formula & symmetry & method & cell volume per atom [Å³/atom] & expt. \\
\hline
TaTe₅ & Cmcm, orthorhombic & vdW-DF3-opt2 & 30 & - \\
InAl2As3 & Cc & r2SCANh & 24 & - \\
Cd₂SnGeP₄ & I-4, tetragonal & r2SCAN+rVV10 & 24 & - \\
InI₇ & P-1, triclinic & r2SCAN+rVV10 & 41 & - \\
alpha-MgAgSb & - & r²SCAN & 22 & volume = 22.27 Å³/atom (diffraction) \\
YAsTe & Pnma, orthorhombic & r²SCAN & 25 & - \\
Fe₃CoGa & Cm, monoclinic & r²SCAN & 12 & - \\
Ba₃WN₄ & Pbca, orthorhombic & r²SCAN & 22 & - \\
SrWN₃ & P2₁/c, monoclinic & r²SCAN & 15 & - \\
orthorhombic DyInO₃ & - & HSE & 13 & - \\
Zr₆Pb₂O & P4/mnc, tetragonal & r²SCAN & 21 & - \\
monoclinic ScOF & P21/c & HSE & 11 & volume = 11.46 Å³/atom (diffraction) \\
Fe₄Pt & I4/m, tetragonal & r²SCAN & 13 & - \\
Y₅V₂O₁₂ & P-1, triclinic & r2SCAN+U & 13 & - \\
Ni₃RhGa₄ & P4/mmm, tetragonal & r²SCAN & 12 & - \\
CsCl-type TlI & - & PBE0 & 39 & volume = 36.99 Å³/atom (diffraction) \\